crystal, symmetry, system, theory, remark, result, experiment
O5 S1 Ti1, Pnma, -, DFT (PBEsol), -, largest S–ligand distance in the first coordination shell 1.482 Å, -
Be4 O7 Te1, F-43m, (111)-plane biaxial strain: -0.5%, DFT (r2SCAN), -, theoretical bandgap energy 2.20 eV, -
CoNiI4, C2/m, -, rev-vdW-DF2, -, a-axis lattice constant 13.00 Å; b lattice parameter 3.877 Å; cell parameter along the c axis 6.695 Å; density 6.251 g/cm^3; mean nearest-neighbour distance 2.660 Å; conventional-cell β 100.1 degrees, -
In1 Sb1 Se2 Te1, -, two-dimensional crystal, DFT (PBEsol), doubtful, electron affinity χ 4.98 eV, -
C1 P2 W3, R32, -, PET-OMat-S (machine-learned potential), -, G_VRH 142.9 GPa; E_Hill 363.5 GPa; c11 407.2 GPa; c12 175.7 GPa; c13 183.9 GPa; c33 504.6 GPa, -
Ba2 Hf3 O9 Sr1, Amm2, in the unit cell of Ba2SrTi3O9, DFT (PBE), doubtful, hole effective mass (harmonic mean over directions) 1.197 m₀, -
Mg1 Pb1, Pmma, (001)-plane biaxial strain: -1.5%, EAM (force field), doubtful: it relaxed to a cell whose proportions differ from the given one's by over 8%; without LO-TO splitting, highest Γ-point phonon frequency 204 cm⁻¹, -
InGaSe2, P63mc, -, DFT (LDA), without LO-TO splitting, highest Γ-point phonon frequency 277 cm⁻¹, -
FeCoNi6, P4/mmm, -, MEAM (force field), without LO-TO splitting, highest Γ-point phonon frequency 309 cm⁻¹, -
thortveitite-type Sc2Si2O7, -, (001)-plane biaxial strain: -1%, DFT (PBEsol), -, conduction-band effective mass 1.92 m₀, -
Cu1 I1, -, two-dimensional crystal, DFT (LDA), -, electron affinity χ 2.11 eV, -
Ba2 Nb1 O6 Sc1, I4/mmm, in the unit cell of Sr2ScNbO6, revPBE, -, theoretical minimum direct energy gap 2.807 eV, -
BiAlO3, R32, -, DFT (PBE), -, density 7.527 g/cm^3; mean nearest-neighbour distance 2.036 Å; a-axis lattice constant 5.530 Å; cell parameter along the c axis 14.19 Å; average nearest-neighbor distance at the 6-coordinate Bi site 2.424 Å, "BiAlO3 (perovskite, R3c): density = 8.201 g/cm³ (from unit-cell volume)"
ordered MoS0.25Se1.25Te0.5, P3m1, "P3m1 ordered phase, 4% dissimilar pairs", DFT (LDA), doubtful: it includes the strain energy of another functional's geometry, total energy with respect to the P3m1 configuration with 12% unlike-atom pairs 1.090 meV atom⁻¹, -
Al2 Co1 Ir1, P4/mmm, "+3.6% strain along the [001] axis, no transverse cell relaxation", DFT (PBE), -, D(E) averaged from about 0.2 eV below to about 0.2 eV above EF 0.328 states/eV per atom; ⟨vF⟩ 4.282 10⁵ m/s; spin polarization near EF 47.30 %; highest spin moment of any atom 0.391 Bohr magnetons, -
alpha-NaH2N, Fddd, +4.5% [001] uniaxial strain, DFT (PBEsol), -, mean atomic volume 11.5 Å3/atom, unstrained NaH2N (Fddd): volume = 11.79 Å³/atom (diffraction)